| Compound | Space group | System | Functional | Remark | Result | experimental value |
|---|---|---|---|---|---|---|
| orthorhombic ordered SnSe1.5Te0.5 | Pmn2_1 | - | rVV10 | doubtful: it relaxed to a cell whose proportions differ from the given one's by over 8% | lowest optical phonon at the zone centre (negative if imaginary) 22.46 cm⁻¹ | - |
| trigonal Ba3ZrCr2O9 | P-3m1 | neutral Cr vacancy (VCr), 30-atom cell | r2SCAN | - | mean outward shift of the defect site's first shell of neighbours 0.232 Å; largest shift of a host atom 0.322 Å | - |
| delafossite AgAlO2 | R-3m | As-for-Ag substitution (AsAg), 1 in 7 | HSE06 | doubtful: a hybrid seldom loses a moment, so this one has probably kept a false state from its start | calculated widest gap near the Fermi level 1.417 eV; calculated gap between filled and empty levels 0.000 eV; net spin moment of the cell 0.000 μB; largest spin moment on one atom 0.000 μB | undoped AgAlO2 (R-3m): optical gap 3.6 eV (powder, diffuse reflectance) |
| cubic CoAsTe | P2_13 | (001)-oriented surface, 5.9 Å film | HSE06 | - | calculated band gap 1.12 eV | - |
| 2H-MoSe2 | P63/mmc | Sn substituting for Mo, 1 in 8 | r2SCAN | - | net spin moment of the cell 1.988 μB; largest spin moment on one atom 0.501 μB | - |
| monoclinic ordered Ge0.125Si0.875 | C2/m | Sb-for-Ge substitution (SbGe), 1 in 6 | HSE06 | doubtful: the cell isn't fully relaxed | substitution energy 1.27 eV | - |
| tetragonal SnPb7S2Se4Te2 | I4/mmm | - | HISS+SOC | doubtful: the gap is so narrow that the bands may be crossed or inverted | calculated band gap 0.13 eV | - |
| trigonal Ba3Mn2WO9 | P-3m1 | Pt-for-Mn substitution (PtMn), 1 in 4 | PBEsol | - | substitution energy 3.87 eV | - |
| PdAgSn2 | - | thin (11-20)-oriented layer, about 10 Å thick | BEEF-vdW | - | density of states within about 0.2 eV of the Fermi level 0.431 states/eV per atom | - |
| rhombohedral Sb4SiSe7S | R3m | - | PBEsol | - | hole mass (harmonic mean over directions) 0.512 m_e; shear modulus (Hill average) 6.80 GPa; Young's modulus (Hill average) 19.18 GPa; highest zone-centre vibration of the computed cell 464.4 cm⁻¹; median energy of the optical transitions 3.012 eV; energy of mixing from Sb4SiSe8 and Sb4SiS8 in the F-43m structure -5.125 meV/atom | - |
| tetragonal RuZn4 | I4/m | - | r2SCAN | - | lattice constant a 6.294 Å; lattice constant c 3.439 Å; density 8.837 g/cm³; mean distance to the nearest neighbour 2.593 Å; shortest distance between two atoms 2.586 Å | - |
| trigonal Al2BP2As | P3m1 | Si-for-As substitution (SiAs) (next to 4 Al), 1 in 8 | r2SCAN | - | substitution energy 2.05 eV | - |
| monoclinic CdZn5O6 | Cm | neutral Zn vacancy (VZn) (site 2 of 5), 24-atom cell, from the pure elements | MACE-MPA-0 (machine-learned potential) | - | formation energy 4.80 eV | - |
| HfTaS2Se2 | - | Ti-for-Hf substitution (TiHf) in a sheet, 1 in 6 | PBEsol | doubtful | work function 4.98 eV | - |
| rhombohedral In2GaAs3 | R3 | - | HSE06 | - | calculated widest gap near the Fermi level 0.490 eV; calculated gap between filled and empty levels 0.490 eV | - |
| cubic Cs2LiYI6 | Fm-3m | neutral Li vacancy (VLi), 40-atom cell | r2SCAN | doubtful: the moment doesn't fit the electron count, so bands are partly filled on this k-mesh | net spin moment of the cell 0.522 μB; largest spin moment on one atom 0.040 μB | - |
| Ag2CdSiSe2Te2 | Fmm2 | (110) surface, 15.1 Å film | HISS | - | calculated smallest direct gap 2.274 eV | - |
| orthorhombic LiLa2O3H | Immm | (010)-oriented surface, 9.3 Å film | BLYP | - | ionization energy 3.55 eV | - |
| orthorhombic ordered Ga0.5Al0.5Sb | Pmn2_1 | (100)-oriented surface, 8.7 Å film | MS1 | - | calculated band gap 1.25 eV | - |
| tetragonal ZrNbPd12Sb2 | I4/mmm | - | PBEsol | - | density of states within about 0.4 eV of the Fermi level 0.494 states/eV per atom; shear modulus (Hill average) 68.37 GPa; Young's modulus (Hill average) 183.0 GPa; highest zone-centre vibration of the computed cell 201.7 cm⁻¹; energy of mixing from ZrPd6Sb and NbPd6Sb in the P4/mmm structure -1.007 meV/atom; Poisson's ratio (Hill average) 0.339 | - |
| YScCu2Te4 | P2/m | Cd substituting for Y, 1 in 4 | r2SCAN | - | lattice constant a 6.874 Å; lattice constant b 4.236 Å; lattice constant c 7.491 Å; mean distance from the doped site to its 6 nearest neighbours 3.030 Å; change in volume per atom -0.329 % | - |
| tetragonal HfTiPdCu | P4mm | (110)-oriented surface, 4.5 Å film | r2SCAN | - | surface energy 1.79 J/m2 | - |
| orthorhombic NaAuGe | Imm2 | Zn-for-Au substitution (ZnAu), 1 in 8 | r²SCAN+SOC | doubtful: it includes the strain energy of another functional's geometry | substitution energy 0.37 eV | - |
| TiMoS2Se2 | Pm | neutral S vacancy (site 2 of 4), 24-atom cell | HISS | - | density of states within about 0.4 eV of the Fermi level 0.172 states/eV per atom | - |
| tetragonal NbV4Mn5 | P4/mmm | (110)-oriented surface, 8.1 Å film | r2SCAN | doubtful | surface energy 2.04 J/m2 | - |
| monoclinic La2FeCoCGe2 | Cm | (010)-oriented surface, 10.1 Å film | LDA | doubtful: it includes the strain energy of another functional's geometry | surface energy 1.87 J/m2 | - |
| monoclinic Hf2Co3Si4 | P2_1/c | - | r2SCAN | - | shortest distance between two atoms 2.277 Å | - |
| monoclinic ordered Rb2Cd0.5Zn0.5Sn | C2/m | - | DSH | - | calculated widest gap near the Fermi level 0.861 eV; calculated gap between filled and empty levels 0.861 eV | - |
| tetragonal Ni4Cu3Zn | I4/mmm | - | PBEsol | - | formation energy -0.02 eV/atom | - |
| rhombohedral Sr2PdAl | R3m | (11-20)-oriented surface, 4.4 Å film | HSE03 | - | calculated band gap 0.00 eV | - |
| rhombohedral Zr3Ti3NbN7 | R3m | - | BEEF-vdW | doubtful: it includes the strain energy of another functional's geometry | formation energy -1.53 eV/atom | - |
| monoclinic ordered Al0.5In0.5B2NSb2 | Cm | - | MACE-MPA-0 (machine-learned potential) | - | transverse speed of sound in a polycrystal 2.397 km/s; elastic Debye temperature 307.3 K | - |